First-principles data

[DFT (PBE)] Ru1 V3 Zr2 (P6₃/mmc): ΔEf = -0.26 eV/atom
[DFT (PBEsol)] Co (Fm3̄m): ρ = 9.398 g/cm³, mean nearest-neighbour distance = 2.451 Å, unit-cell edge length a = 3.466 Å, avg. NN distance at the Co site (12 neighbors) = 2.451 Å [experiment: density = 8.8 g/cm³ (fcc, 298 K), a = 3.554 Å (fcc, powder, in Co-W compact annealed at 800 C, X-ray diffraction)]
[DFT (PBE)] Mo3 Re1 S8 (Imm2), under 2 GPa pressure: density of states within about 0.4 eV of the Fermi energy = 0.240 states/eV per atom
[HSE03] Hf1 S2 Se2 Ti1, two-dimensional structure: computed direct gap Eg,dir = 0.723 eV
[r2SCAN meta-GGA] Al1 Ca1 La1 O4 (I4mm): ΔEf = -3.53 eV/atom
[WC] Al2 Ga1 In2 P5 (Cm), -2% (010) biaxial strain: E_strain = 8.624 meV per atom, mean in-plane stress σ∥ (positive = tensile) = -3.094 GPa
[PBE+D2] S2 Ti1 (P3̄m1): volume per atom = 19.3 Å³/atom [experiment: volume = 19.14 Å³/atom (diffraction)]
[WC] Mo2 Nb1 (P3̄m1): computed band gap = 0.00 eV
[r2SCAN meta-GGA] As1 Na1 Zn1 (P4/nmm), +2.25% biaxial (001) strain at constant perpendicular cell length: lowest zone-centre optic mode frequency (negative when imaginary) = 66.61 cm^-1
[HSE06@PBE] Al1 Ga1 In2 S6 (P6̄m2), under 0.5 GPa pressure: computed band gap = 1.05 eV
[DFT (PBEsol)] ordered Ga₀.₅Al₀.₅P (P3m1): mh* (harmonic average over directions) = 0.309 m_e
[DFT (PBEsol)] α-Ta2C (P-3m1), -1.5% biaxial strain in the (0001) plane, other dimensions held: lowest zone-centre optic mode frequency (negative when imaginary) = 134.8 cm^-1
[DFT (PBE)] C3 Hf2 N1 Ti2 (R3̄m), uniaxially strained by +3% along [0001]: mean ε_trans = -0.531 %
[DFT (PBEsol)] ordered Ge₀.₅Si₀.₅O₂ (Cmmm), uniaxially strained by +2% along [100] (remark: without LO-TO splitting): maximum zone-center phonon frequency (no LO-TO splitting) = 856 cm^-1
[DFT (PBEsol)] Li1 Mn3 Na1 O6 (C2): ΔEf = -1.81 eV/atom
[DFT-LDA] As1 In1 N1 V1 (P3m1): magnetization M = 0.00 μB per atom
[DFT (PBEsol)] In1 Sb1 Se3 (R3m), under 2 GPa pressure: volume per atom = 23.5 Å³/atom
[r2SCAN meta-GGA] NbMnCoAl (F-43m), -1% biaxial strain in the (001) plane: computed band gap = 0.35 eV
[DFT (PBEsol)] Mg2 O3 Zn1 (C2/m), -1% (010) biaxial strain: mh* (harmonic average over directions) = 1.323 m_e, E_strain = 2.474 meV per atom, mean in-plane stress σ∥ (positive = tensile) = -3.656 GPa
[DFT (PBE)] rock salt HfN (Fm3̄m): volume per atom = 11.7 Å³/atom [experiment: volume = 11.53 Å³/atom (diffraction)]
[rigid-ion Morse (force field)] Ba2TiSnO6 (P4/mmm), +0.75% uniaxial strain along [100]: volume per atom = 13.5 Å³/atom
[r2SCAN meta-GGA] Ca2 O6 Sn1 Ti1 (Pmm2): mh* (harmonic average over directions) = 1.544 m_e, G_Hill = 54.76 GPa, polycrystalline Young's modulus (Hill) = 144.4 GPa, Voigt-Reuss-Hill Poisson ratio ν_VRH = 0.319, longitudinal wave speed cL in a polycrystal = 6.725 km s⁻¹
[DFT (PBEsol)] cubic GaN: G_Hill = 106.9 GPa, polycrystalline Young's modulus (Hill) = 269.7 GPa, elastic stiffness c11 = 271.1 GPa, elastic stiffness c12 = 146.8 GPa, elastic stiffness c44 = 153.8 GPa [experiment: C11 = 285 GPa (4.7 K, picosecond acoustics); GaN (F-43m): Young's modulus = 293 GPa (film, Berkovich nanoindentation), C12 = 149 GPa (film, 515 nm, 295 K, surface Brillouin scattering), C44 = 157.7 GPa (film, 515 nm, 295 K, surface Brillouin scattering); GaN (wurtzite, P63mc): shear modulus = 121 GPa (single crystal, indentation)]
[DFT (PBEsol)] As1 Cd2 Cl1 (P3m1): ΔEf = -0.33 eV/atom